HSE06 hybrid DFT gives KNaCa2Br6 in R3 (on the lattice of KNaSr2Br6) a computed min. direct gap of 5.495 eV.
DFT (PBEsol) predicts that RuNiCuGa in F-43m has a formation energy of -0.09 eV/atom.
DFT (PBEsol) predicts that MgY<sub>2</sub>F<sub>8</sub> in C2/m (+3% uniaxial strain parallel to [010]) has a strain-induced change in total energy of 6.242 meV per atom and a stress along the uniaxial loading direction (positive for tension) of 5.128 GPa.
DFT (PBEsol) gives Nb<sub>2</sub>AuC in P6<sub>3</sub>/mmc a compression modulus of 214 GPa.
DFT-LDA predicts that SnTiPtSe<sub>6</sub> in R3 (remark: doubtful: it includes the strain energy of another functional's geometry) has a ΔH<sub>mix</sub> relative to SnPt<sub>2</sub>Se<sub>6</sub> (R-3) and SnTi<sub>2</sub>Se<sub>6</sub> (R-3) of 54.90 meV per atom.
optPBE-vdW predicts that CaPt<sub>2</sub>SiGe in I4mm has a formation energy of -0.79 eV/atom.
PET-MAD-S 1.6 (machine-learned potential) gives WNbCSi in Pmm2 a shear modulus (VRH average) of 99.60 GPa, a Young's modulus E in the Hill approximation of 261.4 GPa, a ν<sub>VRH</sub> of 0.312, a longitudinal sound speed in the polycrystalline material of 6.147 km/s, a polycrystalline shear wave velocity of 3.210 km/s and a Θ<sub>D</sub> (elastic) of 447.9 K.
r2SCAN+D3(BJ) gives B2S2O9 in C2 (remark: doubtful: two programs disagree under rVV10) a lattice constant c of 8.541 Å. Experimentally, it has a = 7.76, b = 4.166, c = 8.613 Å (quoted from Logemann and Wickleder, on the paper's own axes).
DFT (PBEsol) gives YZn2Ge in Amm2 a volume per atom of 18.1 Å^3/atom.
DFT (PBEsol) predicts that CaSr<sub>5</sub>As<sub>4</sub> in P-3m1 has a directional harmonic mean hole mass ⟨1/m<sub>h</sub>*⟩⁻¹ of 0.257 m_0, a shear modulus (VRH average) of 16.59 GPa, a Young's modulus E in the Hill approximation of 43.30 GPa, a stiffness matrix element C11 of 65.90 GPa and a stiffness matrix element C12 of 33.83 GPa.
PBEsol+D3(BJ) predicts that SrMg<sub>2</sub>SbBi in P3m1 has a volume per atom of 29.1 Å^3/atom.
r2SCAN meta-GGA gives La<sub>3</sub>PS<sub>2</sub> in Immm (at the lattice parameters of Y<sub>3</sub>PS<sub>2</sub>) a wavenumber of the lowest-lying optical phonon at the Brillouin zone centre (negative if imaginary) of 91.82 cm-1.
HSE06 hybrid DFT predicts that AuCu<sub>3</sub>In<sub>2</sub> in Amm2 has an electronic DOS in a window of about ±0.2 eV centered on the Fermi energy of 0.218 states/eV per atom.
MS1 gives CuPtF<sub>6</sub> in R-3 (+2% strain along the [0001] axis, no transverse cell relaxation) an electronic DOS in a window of about ±0.2 eV centered on the Fermi energy of 0.608 states/eV per atom, a spin polarization near the Fermi level of -100 % and a highest spin moment of any atom of 0.809 μ_B.
HSE06+D3(BJ) predicts that orthorhombic SiS<sub>2</sub> (-0.75% uniaxial strain parallel to [010]) has a computed band gap of 3.87 eV.
DD-RSH-CAM predicts that M'-LuTaO<sub>4</sub> has a computed band gap of 6.96 eV.
HSE06 hybrid DFT gives WAu<sub>5</sub> in P2/m (remark: doubtful: the cells may be in different spin or electronic states, so their differences needn't come from the stated change) an electronic DOS in a window of about ±0.4 eV centered on the Fermi energy of 0.519 states/eV per atom.
PET-OMAD-S (machine-learned potential) gives perovskite KZnF<sub>3</sub> (biaxial ε<sub>∥</sub> = -1.5%, (001) plane) a strain-induced change in total energy of 2.886 meV per atom and a half-trace of the in-plane stress tensor (compression negative) of -2.375 GPa.
HSE06 hybrid DFT gives MgCdSn2As4 in I-4 a computed min. direct gap of 0.776 eV and a directional harmonic mean hole mass ⟨1/m<sub>h</sub>*⟩⁻¹ of 0.138 m_0.
r2SCAN meta-GGA gives Cd<sub>3</sub>ZnS<sub>2</sub>Te<sub>2</sub> in P3m1 (at 4.5 gigapascals) a wavenumber of the lowest-lying optical phonon at the Brillouin zone centre (negative if imaginary) of 15.68 cm-1.
DFT-LDA gives GeO<sub>2</sub> in Pna2<sub>1</sub> (-1% uniaxial strain parallel to [100]) a volume per atom of 14.4 Å^3/atom. As measured, unstrained GeO2 (P42/mnm) has a volume of 9.26 Å³/atom (diffraction).
DFT (PBEsol) predicts that PdPtSn2S8 in P-1 (remark: doubtful: it includes the strain energy of another functional's geometry) has a ΔH<sub>mix</sub> relative to PdSnS<sub>4</sub> (C2/m) and PtSnS<sub>4</sub> (C2/m) of 0.181 meV per atom.
DFT (PBEsol) predicts that Hf<sub>2</sub>TiSiO<sub>8</sub> in I-4m2 (at 3 gigapascals) (remark: without LO-TO splitting) has a highest-frequency Γ mode without LO–TO splitting of 970 cm-1.
EAM (force field) predicts that WMo<sub>2</sub>Pt in Ama2 has a volume per atom of 16.2 Å^3/atom.